β-Si₃N₄, +1% uniaxial strain along [11-20] / PBE0@PBE / theoretical minimum direct band gap: 6.685 eV [measured: unstrained Si3N4 (Fd-3m): band gap = 5.05 eV]
hexagonal CrSi₂ / PW91 / theoretical minimum direct band gap: 0.507 eV [measured: smallest direct gap = 0.67 eV (optical absorption)]
monoclinic TiSiN₂O (P2₁) / HSE / theoretical minimum direct band gap: 3.801 eV
KNbO3 (P4mm), +1% uniaxial strain along [100] / HSE06@PBE / theoretical minimum direct band gap: 4.269 eV
orthorhombic AlB₅As₆ (Amm2) / PBE+D3 (remark: doubtful: the gap is so narrow that the bands may be crossed or inverted) / theoretical minimum direct band gap: 0.257 eV
NaAgSe (Pnma), at 8 GPa / r²SCAN / theoretical minimum direct band gap: 0.548 eV
PtSe₂, two-dimensional structure, +4% uniaxial strain in its plane, at right angles to a shortest lattice vector / GGA-PBEsol / theoretical minimum direct band gap: 1.336 eV
orthorhombic In₃AsSb₂ (Imm2), at 4 GPa / r²SCAN / theoretical minimum direct band gap: 0.271 eV
trigonal CTi₃O₈ (P3m1) / HSEsol / theoretical minimum direct band gap: 4.200 eV
monoclinic Mg₂SnSiN₄ (C2), +3.6% biaxial strain in the (001) plane / PBE0@PBE / theoretical minimum direct band gap: 3.736 eV
monoclinic Mo₄SSeTe₆ (Pm), +1.5% uniaxial strain along [010], other dimensions held / rev-vdW-DF2 / theoretical minimum direct band gap: 0.837 eV
rhombohedral GaAlAsSb (R3m) / PW91 / theoretical minimum direct band gap: 0.417 eV
tetragonal HfSnSi₂O₈ (I4̄m2), -1% biaxial strain in the (001) plane / PBE0@PBE / theoretical minimum direct band gap: 5.663 eV
rhombohedral LaBi₂ScO₆ (R3) / GGA-PBEsol / theoretical minimum direct band gap: 3.004 eV
monoclinic GeSiN₂O (P2₁) / r²SCAN / theoretical minimum direct band gap: 4.481 eV
trigonal MgCd₂ZnS₄ (P3m1), +1.5% biaxial strain in the (0001) plane / GW (G₀W₀@PBE) / theoretical minimum direct band gap: 2.632 eV
orthorhombic AuBiF₄ (Cmmm) / HSE06@PBE / theoretical minimum direct band gap: 1.980 eV
HfSn₂S₄Se₂, two-dimensional structure / WC / theoretical minimum direct band gap: 1.149 eV
monoclinic Y₂GeSiO₇ (Cm) / WC / theoretical minimum direct band gap: 4.469 eV
YScO3 (P3m1), at 4.5 GPa / B3LYP / theoretical minimum direct band gap: 6.158 eV
InYAl2N4 (P-42m) / HSE / theoretical minimum direct band gap: 3.150 eV
rhombohedral Mg₃ZnSSe₃ (R3m) / GGA-PBE / theoretical minimum direct band gap: 2.181 eV
trigonal Ga₃AlAs₄ (P3m1), +0.75% uniaxial strain along [0001] / TPSS / theoretical minimum direct band gap: 0.696 eV [measured: Ga0.75Al0.25As (alloy, F-43m): band gap = 1.81 eV (film, 300 K, direct, reflectivity)]
ZrSnS₂Se₂, two-dimensional structure, +2% uniaxial strain along a shortest lattice vector / optB88-vdW / theoretical minimum direct band gap: 0.372 eV